{"compound": "rhombohedral Co1 Mn1", "space_group": "R3̄m", "method": "DFT (PBEsol)", "remark": "doubtful", "formation energy per atom [eV/atom]": 0.04}
{"compound": "orthorhombic germanium monosulfide", "space_group": "Pnma", "system": "2D form, 2-layer", "method": "rev-vdW-DF2", "ionization energy [eV]": 5.09, "experiment": "GeS (orthorhombic (GeS-type, Pnma)): ionisation energy 5.7 eV (photoemission)"}
{"compound": "half-Heusler TiPtSn", "space_group": "F4̄3m", "system": "La-on-Ti substitution (LaTi), 1 in every 8 substituted", "method": "DFT (PBE)", "remark": "doubtful: the moment doesn't fit the electron count, so bands are partly filled on this k-mesh", "total spin moment per cell [μB]": 0.702, "maximum local spin moment [μB]": 0.098}
{"compound": "trigonal TiS₂ (titanium disulfide)", "space_group": "P3̄m1", "system": "2D form, 5-layer", "method": "PBE+D3(BJ)", "cleavage energy [J/m²]": 0.57}
{"compound": "zincblende mercury selenide", "system": "(110) surface, 13.0 Å thin film", "method": "HSE06 hybrid DFT", "computed direct band gap [eV]": 0.931, "experiment": "bulk HgSe (F-43m): band gap 0.0 eV (zero-gap material)"}
{"compound": "Li2AgSb", "space_group": "Cmcm", "method": "PBE+D3(BJ)", "computed direct band gap [eV]": 0.214}
{"compound": "WMoSi4", "space_group": "C2/m", "system": "(100) surface, 7.8 Å film", "method": "PET-OMAD-S (machine-learned potential)", "surface energy γ [J/m²]": 2.45}
{"compound": "cubic Al1 N4 Sc3", "space_group": "P4̄3m", "method": "DFT (PBE)", "density [g/cc]": 3.325, "⟨dNN⟩ [Å]": 2.013, "cell length a [Å]": 4.774, "average distance from Al to its 4 nearest neighbors [Å]": 1.957, "average distance from Sc to its 4 nearest neighbors [Å]": 2.107}
{"compound": "In1 N3 Sc1 Y1", "system": "(010) surface slab, thickness t ≈ 7 Å (ordered-cell indices), La substitution at the outermost Y sites", "method": "WC", "ionization energy [eV]": 3.24}
{"compound": "24R-silicon carbide", "space_group": "R3m", "system": "In-on-Si substitution (InSi) (site 6 of 8), dopant: In, 12.5%", "method": "DFT-LDA", "cell length a [Å]": 3.095, "lattice parameter c [Å]": 62.47, "mean dopant–neighbour distance over the 4 closest atoms [Å]": 2.155, "relative change in mean atomic volume [%]": 5.699}
{"compound": "NbW2MoS8", "space_group": "Pmm2", "system": "neutral Nb-on-S antisite (next to 2 Mo and 1 W), 24-atom cell", "method": "DFT-LDA", "remark": "doubtful", "density of states within about 0.4 eV of the Fermi energy [states/eV per atom]": 0.282}
{"compound": "vacancy-ordered double perovskite cesium hexabromoplatinate", "system": "(110) surface, 11.3 Å thin film", "method": "SevenNet-0 (machine-learned potential)", "surface energy γ [J/m²]": 0.08}